Compound, Symmetry, System, Method, Remark, Result, observed
Na₃H₂At, I4/mmm, -, r²SCAN+rVV10, -, electron band mass 0.45 m_e, -
CsAcSeTe, R3m, -, PET-OMat-S (machine-learned potential), without LO-TO splitting, highest-frequency Γ mode without LO–TO splitting 125 cm-1, -
ordered Mg₀.₅Hg₀.₅Se, I-42d, +1% axial strain in the [001] direction, PET-OMat-S (machine-learned potential), without LO-TO splitting, highest-frequency Γ mode without LO–TO splitting 273 cm-1, -
Zr2CoSi2, C2/m, -0.8% uniaxial strain along [010], HISS, -, volume 15.5 A^3/atom, -
Ba2Ca2SiGeS8, Pm, -, DFT-PBEsol, -, orientationally averaged effective hole mass (harmonic average) 0.685 m_e; maximum phonon frequency at Γ (simulation cell) 544.2 cm-1, -
Ba₂SrZn, P4mm, -, DFT-PBEsol, -, lowest q = 0 optical phonon frequency ν_opt (minus sign if imaginary) 34.92 cm-1; phonon-limited basal-plane resistivity at 300 K 65.67 μΩ cm; c-axis electron-phonon resistivity at 300 K 73.02 μΩ cm; λ 0.582; electron MFP at 300 K 2.982 nm, -
TiCoCuAl, Pmm2, -, PET-OMat-S (machine-learned potential), -, lowest q = 0 optical phonon frequency ν_opt (minus sign if imaginary) 109.6 cm-1, -
Hf₂TiGeC₄, P3m1, -, hybrid DFT (HSE06), -, enthalpy of formation -0.13 eV/atom, -
zinc-blende magnesium selenide, F-43m, external pressure of 1 GPa, PET-OMAD-S (machine-learned potential), -, bulk modulus B 49 GPa, "MgSe (Fm-3m): bulk modulus = 62.8 GPa (powder, energy-dispersive X-ray diffraction under pressure)"
ordered Cs₂NaP₀.₅As₀.₅, P-6m2, -, hybrid DFT (HSE06), doubtful: it relaxed to a cell whose proportions differ from the given one's by over 8%, volume 42.5 A^3/atom, -
LaAuSn, P63mc, +2% biaxial strain in the (0001) plane, vdW-DF, -, E_strained − E_unstrained 8.264 meV atom⁻¹; mean in-plane stress (negative in compression) 2.291 GPa, -
Au4Ag2ZnCd, I4/mmm, "+3% uniaxial strain along [110], other dimensions held", BLYP, -, theoretical band gap 0.00 eV, -
FrRbAg₂Te₂, P-3m1, external pressure of 1.5 GPa, DFT-PBEsol, without LO-TO splitting, highest-frequency Γ mode without LO–TO splitting 152 cm-1, -
Rb₄IBr₃F₄, Amm2, -, PET-MAD-S 1.6 (machine-learned potential), -, "speed of sound (shear waves, polycrystal) 1.498 km s⁻¹; ΘD (elastic) 165.4 K", -
NbAlCo₄, F-43m, -, DFT (r2SCAN), -, lowest q = 0 optical phonon frequency ν_opt (minus sign if imaginary) 26.33 cm-1, -
Li₄AgCl₅, R-3m, -, DFT (r2SCAN), without LO-TO splitting, highest-frequency Γ mode without LO–TO splitting 393 cm-1, -